| Compound | Space group | Case | Functional | Result | experiment |
|---|---|---|---|---|---|
| trigonal Al3SbAs2 | P3m1, #156 | (0001) in-plane biaxial strain of -3% | DFT-PBE | calculated band gap Eg 0.43 eV | - |
| SrZrO3 | Pnma | - | MACE-MPA-0 (machine-learned potential) | atomic volume 14.4 A^3/atom | volume = 13.79 Å³/atom (diffraction) |
| trigonal MgCdZnSe3 | P3m1, #156 | - | DFT-PBE | elastic constant C13 31.32 GPa; elastic constant C33 86.44 GPa; elastic constant C44 15.13 GPa; Poisson's ratio νH in the Hill approximation 0.334; polycrystalline P-wave velocity 3.974 km/s; transverse wave speed cT in a polycrystalline solid 1.985 km/s | - |
| hexagonal TaNb5P6 | P-6, #174 | - | DFT (LDA) | calculated band gap Eg 0.00 eV | - |
| monoclinic YScTa2O8 | P2, #3 | -1.5% uniaxial strain parallel to [100] | DFT (LDA) | longest Y–neighbour distance in the first coordination sphere 2.303 Å; average lateral strain 1.235 % | - |
| trigonal Co5Pd3SiGe3 | P3m1, #156 | at the lattice parameters of Co5Ni3SiGe3 | DFT-PBE | magnetization M 0.12 μB per atom | - |
| tetragonal BaO2 | I4/mmm | - | LDA (VWN) | me* 0.56 m₀ | - |
| B2 ZnPd | Pm-3m, #221 | - | DFT (r2SCAN) | average DOS within approximately ±0.2 eV of the Fermi level 0.404 states/eV per atom; Fermi velocity averaged over the Fermi surface 7.009 10⁵ m/s | - |